{"formula": "monoclinic ordered In0.5Al0.5P0.5Sb0.5", "sg": "Pm", "xc": "DFT-HSE06", "computed band gap [eV]": 0.83}
{"formula": "cubic Cs6OTe2", "sg": "Fm-3m", "xc": "r2SCAN+D3(BJ)-ATM", "electron band mass [m₀]": 0.38}
{"formula": "tetragonal Pd4Se", "sg": "P-42_1c", "case": "(001)-plane biaxial strain: -3%", "xc": "PET-OMat-S (machine-learned potential)", "remark": "without LO-TO splitting", "highest Γ-point phonon frequency [1/cm]": 226}
{"formula": "rhombohedral ordered Hg0.4Cd0.6S0.8Se0.2", "sg": "R3m", "case": "(0001)-plane biaxial strain: +3%", "xc": "Stillinger-Weber (force field)", "remark": "without LO-TO splitting", "highest Γ-point phonon frequency [1/cm]": 360}
{"formula": "rhombohedral PtN2O2", "sg": "R-3m", "xc": "BEEF-vdW", "elastic stiffness c33 [GPa]": 21.40, "elastic stiffness c44 [GPa]": 3.47, "VRH Poisson's ratio": 0.254}
{"formula": "tetragonal AlBAs2", "sg": "P-4m2", "case": "(001)-plane biaxial strain: +0.75%", "xc": "RS-DDH", "computed E_g (direct) [eV]": 1.163}
{"formula": "Hf2Sn3S10", "sg": "P-3m1", "xc": "optPBE-vdW", "orientationally averaged effective hole mass (harmonic average) [m₀]": 1.122}
{"formula": "SrAlZn2Ga", "sg": "Imm2", "xc": "DFT-PBEsol", "remark": "without LO-TO splitting", "highest Γ-point phonon frequency [1/cm]": 254}
{"formula": "monoclinic LiAgO2", "sg": "C2/c", "xc": "HSEsol+SOC", "computed band gap [eV]": 2.57}
{"formula": "FrCs3Br4", "sg": "Cmmm", "xc": "DFT-r2SCAN", "volume per atom [Å^3/atom]": 49.8}
{"formula": "hcp Fe", "xc": "WC", "density of states N(E) averaged over approximately E_F ± 0.4 eV [states/eV per atom]": 1.259}
{"formula": "trigonal Ag2ScAlO4", "sg": "P-3m1", "case": "periodic 1/1 multilayer", "xc": "BEEF-vdW", "formation enthalpy [eV/atom]": -2.13}
{"formula": "Cd2Pb2SeS3", "sg": "C2", "case": "on the lattice of Cd2Hg2SeS3", "xc": "GLLB-SC", "computed band gap [eV]": 1.52}
{"formula": "tetragonal Ga2GeSe", "sg": "I-42d", "case": "P = 4 GPa", "xc": "DFT-HSE06", "computed E_g (direct) [eV]": 1.506}
{"formula": "monoclinic LuSbO4", "sg": "P2/c", "case": "lattice parameters set to LuBiO4 values", "xc": "DFT-HSE06", "computed band gap [eV]": 3.77}
{"formula": "monoclinic InGa2BSb3P", "sg": "Cm", "xc": "DFT-r2SCAN", "density [g/cm^3]": 5.421, "mean nearest-neighbor separation [angstrom]": 2.371, "cell parameter a [angstrom]": 13.88, "unit cell dimension b [angstrom]": 4.117, "cell length c [angstrom]": 7.188, "angle between the a and c axes of the conventional cell [°]": 99.48}
{"formula": "fluorite-type CoSi2", "sg": "Fm-3m", "case": "+3% biaxial strain in the (110) plane", "xc": "DFT (LDA)", "volume per atom [Å^3/atom]": 12.7, "experimental value": "unstrained CoSi2 (Fm-3m): volume = 12.87 Å³/atom (diffraction)"}
{"formula": "trigonal RbAg3TeSe", "sg": "P3m1", "xc": "DFT-r2SCAN", "electron band mass [m₀]": 0.55}
{"formula": "monoclinic Al2Si2O7", "sg": "C2/m", "xc": "r2SCAN+D4", "remark": "doubtful", "orientationally averaged effective hole mass (harmonic average) [m₀]": 1.966}
{"formula": "trigonal AlSCl", "sg": "P3m1", "case": "uniaxially strained by +0.5% along [1-100]", "xc": "HSE06+D3", "computed band gap [eV]": 4.93}
{"formula": "monoclinic AgAuBr4", "sg": "C2/c", "xc": "r2SCANh", "computed band gap [eV]": 1.06}
{"formula": "tetragonal CaMoO4", "sg": "I4_1/amd", "xc": "DFT-r2SCAN", "elastic stiffness c44 [GPa]": 26.12, "highest Γ-point phonon frequency of the simulation cell [1/cm]": 941.5, "VRH Poisson's ratio": 0.334, "polycrystalline longitudinal elastic wave velocity v_l [km/s]": 5.693, "shear sound speed (polycrystalline) [km/s]": 2.842, "Debye characteristic temperature from elastic data [K]": 385.1, "experimental value": "CaMoO4 (I41/a): Debye temperature = 432.8 K (298 K, from elastic constants, Hill average from single-crystal elastic constants, ultrasonic pulse); CaMoO4 (tetragonal, I41/a): Poisson's ratio = 0.286 (single crystal, 298 K, Hill average of single-crystal constants, adiabatic, ultrasonic pulse), longitudinal speed of sound = 5.601 km/s (single crystal, 298 K, Hill average of single-crystal constants, adiabatic, ultrasonic pulse), transverse speed of sound = 3.066 km/s (single crystal, 298 K, Hill average of single-crystal constants, adiabatic, ultrasonic pulse)"}
{"formula": "tetragonal Sc2Ge", "sg": "P4/nmm", "xc": "DFT-PBEsol", "density of states N(E) averaged over approximately E_F ± 0.2 eV [states/eV per atom]": 0.802, "Hill-averaged shear modulus G_H [GPa]": 54.07, "VRH Young's modulus [GPa]": 133.4, "elastic stiffness c11 [GPa]": 124.1, "elastic stiffness c12 [GPa]": 60.49, "elastic stiffness c13 [GPa]": 45.77}
{"formula": "NbCo2Zn", "sg": "Fm-3m", "case": "+2.4% biaxial strain in the (001) plane", "xc": "N12", "softest optical mode frequency at q = 0 (negative if unstable) [1/cm]": 188.3}
{"formula": "rhombohedral BaPbTe2", "sg": "R3m", "xc": "DFT-HSE06", "electron band mass [m₀]": 0.23}
{"formula": "tetragonal ScZnIn2", "sg": "P4/mmm", "xc": "PET-OMAD-S (machine-learned potential)", "bulk modulus B [GPa]": 72}
{"formula": "Ta6Te3S", "sg": "Amm2", "xc": "r2SCAN+D3(BJ)", "average nearest-neighbor distance around S (CN = 5) [angstrom]": 2.589}
{"formula": "monoclinic CdMn4Se4Te", "sg": "Cm", "xc": "DFT-HSE06", "remark": "not the ground state", "highest spin moment of any atom [Bohr magnetons]": 4.566}
{"formula": "CeOsSi3", "sg": "I4mm", "xc": "DFT-PBEsol", "volume per atom [Å^3/atom]": 17.2}
{"formula": "trigonal KAgHfF6", "sg": "P312", "xc": "DFT-r2SCAN", "remark": "without LO-TO splitting", "highest Γ-point phonon frequency [1/cm]": 577}
{"formula": "monoclinic Rh2Co3Ni", "sg": "C2/m", "xc": "DFT-PBEsol", "formation enthalpy [eV/atom]": 0.06}
{"formula": "trigonal TaWSi2C4", "sg": "P3m1", "xc": "DFT-PBEsol", "volume per atom [Å^3/atom]": 11.7}